We ran LDA on a neutral Mo vacancy (site 2 of 4) in Mo4SSe7 (P3m1) (36-atom cell) (remark: doubtful) and found that its total spin magnetic moment of the cell is 0.000 μ_B.
When a two-dimensional crystal of ordered InSe0.5S0.5 (P63mc, hexagonal) (1-layer-thick film) is calculated with optB88-vdW, the calculated minimum direct energy gap is 1.742 eV.
We ran r2SCAN on the (11-20) facet of CdSnTe3 (R3m, rhombohedral) (thickness t = 4.4 Å) (remark: doubtful: it includes the strain energy of another functional's geometry) and found that its surface energy σ is 0.04 J/m².
When PtSSe (P3m1, trigonal) is calculated with rev-vdW-DF2 (remark: doubtful), the lattice parameter c is 19.73 Å.
We ran PBE on zinc oxide and found that its largest normal-mode wavenumber at the simulation cell's Brillouin-zone center is 509.9 cm⁻¹.
When Sr3AlN3 (P63/m) is calculated with PET-OMat-S (machine-learned potential), the stiffness matrix element C44 is 36.56 GPa, the isotropic Poisson ratio (VRH) is 0.250, the polycrystalline P-wave velocity is 5.037 km/s, the polycrystalline shear wave velocity is 2.908 km/s and the θD from elastic constants is 356.6 K.
We ran PBEsol+D3(BJ) on the (110) surface of SrCO3 (Pnma) (8.4 Å film) and found that its ionization energy is 5.14 eV.
We ran PET-OMAD-S+D3(BJ) (machine-learned potential) on ordered Hg0.5Zn0.5S (P2, monoclinic) and found that its incompressibility is 76 GPa.
We ran r2SCAN+D4 on NaCd3 (Fm-3m, cubic) and found that its DOS within ~0.4 eV of EF is 0.291 states/eV per atom.
When ZnSn2O5 (Cmcm, orthorhombic) is calculated with LAK (remark: doubtful: it includes the strain energy of another functional's geometry), the formation energy per atom is -1.89 eV per atom.
When a (100) film of Ga4AlP5 (about 9 Å thick ({310} on the underlying cubic axes)) is calculated with PBE, the a is 5.505 Å, the length of lattice vector b is 8.704 Å, the mean distance to the closest neighbouring atom is 2.383 Å and the vertical height h between the lowest and highest atoms is 8.985 Å.
When a two-dimensional crystal of Sn3SSe5 (Cm, monoclinic) (thickness of 2 layers) is calculated with rev-vdW-DF2 (remark: doubtful), the ionization energy is 6.10 eV.
When the (0001) facet of C40 niobium disilicide (P6422, hexagonal) (thickness t = 8.8 Å) is calculated with PBEsol, the DOS within ~0.2 eV of EF is 0.763 states/eV per atom.
We ran HSE06 on the (11-20) surface of CdInAlO4 (R3m) (8.4 Å film) and found that its ionization energy is 6.83 eV.
We ran PBEsol on the (001) facet of MnP-type chromium phosphide (Pnma, orthorhombic) (thickness t = 5.9 Å) (remark: doubtful) and found that its mean distance to the closest neighbouring atom is 2.269 Å, its separation of the film's two opposite outermost atomic planes is 4.992 Å and its shortest interatomic distance is 2.257 Å.
When substitutional mercury on the silver site in YAgO2 (P63/mmc, hexagonal) (1 in every 8, with +1.2% equibiaxial strain parallel to (0001) in the ordered crystal's frame) is calculated with HSE06@PBE, the calculated widest DOS gap near the Fermi level EF is 1.732 eV, the calculated HOMO-LUMO gap is 0.868 eV, the total spin magnetic moment of the cell is 1 μ_B and the largest on-site spin moment is 0.229 μ_B.
We ran r2SCAN on Ta substituting for Hf in D023 HfAl3 (I4/mmm) (25% Ta) and found that its DOS within ~0.4 eV of EF is 0.299 states/eV per atom.
We ran PBEsol on the (110) surface of CsCl-type CsI (Pm-3m) (9.6 Å film) and found that its conduction band minimum below the vacuum level is 1.55 eV. Experiment gives CsI (Pm-3m) an electron affinity of 0.1 eV.
When a neutral manganese antisite on the lithium site in Li2MgMn3O8 (R-3m, rhombohedral) (28-atom supercell, referenced to the pure elements) is calculated with optB88-vdW (remark: doubtful: it includes the strain energy of another functional's geometry), the ΔEf is 1.38 eV.
When a neutral tungsten vacancy defect in Ta2WMoN4 (P-6m2, hexagonal) (32 atoms per supercell) is calculated with LDA, the DOS within ~0.4 eV of EF is 0.368 states/eV per atom.
We ran r2SCAN on the (010) facet of niobium pentoxide (Pmmn, orthorhombic) (thickness t = 19.3 Å) and found that its calculated energy gap is 1.62 eV. In experiments on bulk Nb2O5 (U3O8 type), the band gap is 3.3 eV.
We ran HSE06@PBE on La3AgGeS7 (P63, hexagonal) and found that its calculated energy gap is 3.09 eV. Experiment gives it a band gap of 2.5 eV (hexagonal).
When the (001) facet of W2MoSi6 (C222, orthorhombic) (thickness t = 13.2 Å) is calculated with r2SCAN+D3(BJ), the surface energy σ is 2.58 J/m².
We ran PET-OMat-S (machine-learned potential) on a neutral nitrogen antisite on the carbon site in Hf2CN (P-3m1, trigonal) (36-atom supercell, referenced to the pure elements) and found that its ΔEf is -2.18 eV.
When the (110) facet of HfTaC2 (P4/mmm, tetragonal) (thickness t = 6.8 Å) is calculated with LDA, the workfunction is 3.66 eV.
When substitutional copper on the nickel site in Ni2AgSn (Fm-3m, cubic) (on 1 of 16 sublattice sites) is calculated with MACE-MPA-0 (machine-learned potential), the energy of substitution is 0.17 eV.
We ran PBE on ZnInAl3 (P-1) (remark: doubtful: it includes the strain energy of another functional's geometry) and found that its mixing energy relative to Zn2Al3 and In2Al3 in the C2/m structure is 44.19 meV/atom.
We ran PET-MAD-S 1.6 (machine-learned potential) on fergusonite yttrium niobate and found that its volume is 12.3 A^3/atom. In the lab, YNbO4 (C2/c) shows a volume of 12.22 Å³/atom (diffraction).
We ran MACE-MPA-0 (machine-learned potential) on ZrPtGe2 (Pmma, orthorhombic) and found that its Voigt–Reuss–Hill shear modulus is 47.65 GPa, its isotropic Young's modulus in the Voigt–Reuss–Hill (VRH) scheme is 126.7 GPa, its largest normal-mode wavenumber at the simulation cell's Brillouin-zone center is 215.1 cm⁻¹, its isotropic Poisson ratio (VRH) is 0.329, its polycrystalline P-wave velocity is 4.303 km/s and its polycrystalline shear wave velocity is 2.171 km/s.
When the (110) facet of MgAg2 (C2/m, monoclinic) (thickness t = 8.9 Å) is calculated with PBE, the mean distance to the closest neighbouring atom is 2.832 Å, the separation of the film's two opposite outermost atomic planes is 8.013 Å and the shortest interatomic distance is 2.768 Å.
We ran PBEsol on the (001) facet of C11b tungsten disilicide (thickness t = 7.8 Å) and found that its surface energy σ is 2.76 J/m².
When the (010) facet of FeCoB2 (Amm2, orthorhombic) (thickness t = 7.2 Å) is calculated with SevenNet-l3i5 (machine-learned potential), the surface energy σ is 2.72 J/m².